DFT-r2SCAN predicts that a dilute Hg solute in bcc W has an enthalpy of solution of Hg substituting for W of 3.04 eV, an E_sol(Hg_W) at the solubility limit of 3.04 eV, a change in supercell volume on replacing one tungsten atom with mercury of 3.4 Å³ and a binding energy E_bind of the Hg–vacancy pair (Hg on the W sublattice) of 0.98 eV. the study of a defect (r2SCAN+rVV10, against HSE06's band edges) predicts that Ga-site Fe in InGa2As3 (space group Cc) has a defect formation energy E_f (EF at midgap, most favorable chemical potentials) of 0.97 eV and a defect formation energy at mid-gap on the lowest-energy site under the most favorable growth conditions of 0.97 eV. DFT-r2SCAN predicts that M'-HoTaO4 (remark: 4f moments left out) has a total magnetic moment per atom of 0.00 μB per atom. DFT-r2SCAN gives Mg2HgS3 (space group Fdd2) a mass density of 4.04 g/cm³, an energy above the convex hull of competing phases of 34 meV/atom and a cohesive energy of 3.29 eV atom⁻¹. DFT-r2SCAN predicts that Al2Ge2O7 (space group C2/c) has an E_form of -2.48 eV atom⁻¹. DFT-r2SCAN gives the (10-10) Nb2SiC surface (space group P63/mmc) a work function φ of 4.08 eV. PBE0 predicts that Zn2WO4 (space group C2/c) has an E_form of -1.62 eV atom⁻¹. r2SCAN+rVV10 predicts that LiTlTe2 (space group I-42d) has a G of 10 GPa and a Young's modulus of elasticity of 26 GPa. r2SCAN+rVV10 gives the (201) Sc3TaN4 surface (space group Cmmm) a work function φ of 2.18 eV. RPBE gives the (010) NbPdB surface (space group Cmcm) an E_ads(H) from RPBE of -0.26 eV, an energy of adsorption of OH (GGA-RPBE) of 0.16 eV and a DFT-RPBE adsorption energy of atomic hydrogen minus that of OH of -0.41 eV. G0W0@r2SCAN gives Al2Te4O11 (space group P21/c) (start: r²SCAN) a lowest direct r2SCAN+G0W0 bandgap of 5.00 eV and a smallest vertical gap minus band gap by single-shot GW on r2SCAN orbitals of 0.08 eV. When Sr2FeWO6 (P21/c) is measured, the volume is 12.57 Å³/atom (diffraction). r2SCAN+U gives double perovskite Sr2FeWO6 a cell volume per atom of 12.7 Å3/atom.